{"compound": "InGaSeTe", "space_group": "P-3m1, #164", "method": "B3LYP", "remark": "doubtful: the step to a band edge, which was taken from another method's bands, may not hold here", "calculated band-gap energy [eV]": 0.00}
{"compound": "HfTiNb2N4", "space_group": "P2/m, #10", "method": "PET-OMat-S (machine-learned potential)", "Hill-averaged shear modulus G_H [GPa]": 115.8, "Young's modulus E in the Hill approximation [GPa]": 305.1}
{"compound": "Nb6C5N", "space_group": "C2/m, #12", "method": "PET-OMat-S (machine-learned potential)", "min. optical phonon freq. at Γ (imag. as negative) [cm^-1]": 109.2}
{"compound": "Rb2MnTe2", "space_group": "Ibam, #72", "system": "external pressure of 2 GPa", "method": "PBE", "net magnetic moment μ [μB/atom]": 1.00}
{"compound": "Hf2ZrNbSi4", "space_group": "Pmm2", "method": "r²SCAN", "enthalpy of formation [eV/atom]": -0.46}
{"compound": "CaCl2-type PtO2", "system": "under biaxial strain of +2.4% in the (001) plane", "method": "HSE06@PBE", "calculated direct gap E_g,dir [eV]": 1.736}
{"compound": "Na6CSe", "space_group": "Pmmm", "system": "on the lattice of Na6CS", "method": "WC", "electronic DOS in a window of about ±0.2 eV centered on the Fermi energy [states/eV per atom]": 0.279}
{"compound": "D022 NbPd3", "system": "under biaxial strain of -1.6% in the (100) plane", "experiment": "unstrained NbPd3 (I4/mmm): volume = 14.90 Å³/atom (diffraction)", "method": "PET-OMat-S (machine-learned potential)", "volume per atom [Å³/atom]": 15.5}
{"compound": "GaAl2N3", "space_group": "Cm, #8", "experiment": "GaAl2N3 (alloy, P63mc): band gap = 4.87 eV (film, optical transmittance and reflectance)", "method": "PBEsol", "calculated band-gap energy [eV]": 3.23}
{"compound": "LaIrSi3", "space_group": "I4mm, #107", "method": "vdW-DF-cx", "electronic DOS in a window of about ±0.2 eV centered on the Fermi energy [states/eV per atom]": 0.325}
{"compound": "ordered CdS0.125Se0.875", "space_group": "Pm, #6", "system": "[100], [010] shear strain component = +1.5%", "method": "LDA", "average electron effective mass [m_0]": 0.05}
{"compound": "ordered AlAs0.25Sb0.75", "space_group": "Cmmm, #65", "method": "PET-OMat-S (machine-learned potential)", "enthalpy of formation [eV/atom]": 0.19}
{"compound": "Ca2AsH", "space_group": "P-6m2, #187", "system": "external pressure of 6 GPa", "method": "SCAN", "directionally averaged hole effective mass (harmonic mean) [m_0]": 1.096}
{"compound": "cubic PbHfO3", "space_group": "Pm-3m", "system": "at 8 GPa", "experiment": "PbHfO3 (perovskite, Pbam) at ambient pressure: band gap = 3.4 eV (optical measurement)", "method": "HSE06@PBE", "calculated band-gap energy [eV]": 3.52}
{"compound": "SiO2", "space_group": "Cc, #9", "system": "-4.5% strain along [100], no Poisson relaxation", "experiment": "unstrained SiO2 (P42/mnm): optical gap = 8.75 eV (single crystal, 290 K, optical absorption threshold)", "method": "HSE06@PBE", "calculated direct gap E_g,dir [eV]": 7.499}
{"compound": "B2 MnRh", "method": "PET-OMat-S (machine-learned potential)", "longitudinal sound velocity v_l (polycrystalline) [km/s]": 5.238, "transverse elastic wave velocity in the polycrystal [km/s]": 3.007, "Debye temperature (elastic) [K]": 413.5}
{"compound": "CO2", "space_group": "P3221", "system": "at 9 GPa", "experiment": "CO2 (Pa-3) at ambient pressure: volume = 14.82 Å³/atom (150 K, diffraction)", "method": "optB88-vdW", "volume per atom [Å³/atom]": 7.0}
{"compound": "PtNi6Al", "space_group": "P4/mmm", "method": "PET-OMat-S (machine-learned potential)", "enthalpy of formation [eV/atom]": -0.24}
{"compound": "RbNiCl3", "space_group": "P6_3/mmc, #194", "system": "uniaxially strained by +2% along [0001]", "experiment": "unstrained RbNiCl3 (P63/mmc): volume = 24.74 Å³/atom (diffraction)", "method": "PBE", "volume per atom [Å³/atom]": 26.4}
{"compound": "Rb2InVF6", "space_group": "P-1", "method": "PBE+U", "net magnetic moment μ [μB/atom]": 0.20}
{"compound": "AlGe2TaO6", "space_group": "Fm-3m, #225", "system": "external pressure of 8 GPa", "method": "PET-OMat-S (machine-learned potential)", "volume per atom [Å³/atom]": 11.1}
{"compound": "Ba2Te3", "space_group": "I4_1md, #109", "method": "PBE", "D_calc [g/cm3]": 5.483, "mean NN distance [Å]": 3.196, "cell length a [Å]": 6.613, "c [Å]": 18.21, "mean distance between the Te site and its first-shell neighbors [Å]": 3.328}
{"compound": "HfTe5", "system": "free-standing 2D crystal, +1.5% equibiaxial in-plane strain", "method": "PBE", "remark": "doubtful: the k-points may have missed a band edge, or a crossing of bands", "electron affinity (EA) [eV]": 4.40}
{"compound": "Sr3MnIrO6", "space_group": "R-3c, #167", "method": "PBE+U", "volume per atom [Å³/atom]": 14.2}
{"compound": "Mo6PbSe4S4", "space_group": "P-1", "method": "PBE", "volume per atom [Å³/atom]": 20.6}
{"compound": "Pb2SbBr", "space_group": "P3m1, #156", "system": "in the unit cell of Pb2SbI", "method": "PET-MAD-S 1.6 (machine-learned potential)", "bulk modulus K [GPa]": 8}
{"compound": "PtNiAgCu5", "space_group": "Pmm2, #25", "method": "EAM (force field)", "volume per atom [Å³/atom]": 12.6}
{"compound": "B4Ge", "space_group": "R-3m", "method": "vdW-DF2", "electronic DOS in a window of about ±0.4 eV centered on the Fermi energy [states/eV per atom]": 0.019}
{"compound": "ordered In0.5Ga0.5P", "space_group": "P3m1, #156", "system": "[11-20], [1-100] shear strain component = +4.5%", "method": "GFN1-xTB (tight binding)", "min. optical phonon freq. at Γ (imag. as negative) [cm^-1]": 53.24}
{"compound": "cerussite (PbCO3)", "system": "ε_biax = +2% in the (001) plane, all other strains zero", "experiment": "unstrained PbCO3 (Pnma): band gap = 4.4 eV", "method": "HSE06@PBE", "calculated direct gap E_g,dir [eV]": 4.918}
{"compound": "In5GaS6", "system": "free-standing 2D crystal", "method": "r²SCAN", "remark": "doubtful", "electron affinity (EA) [eV]": 4.30}
{"compound": "3R-MoS2", "system": "uniaxially strained by +3.6% along [11-20]", "method": "HSE06@PBE", "calculated direct gap E_g,dir [eV]": 2.074}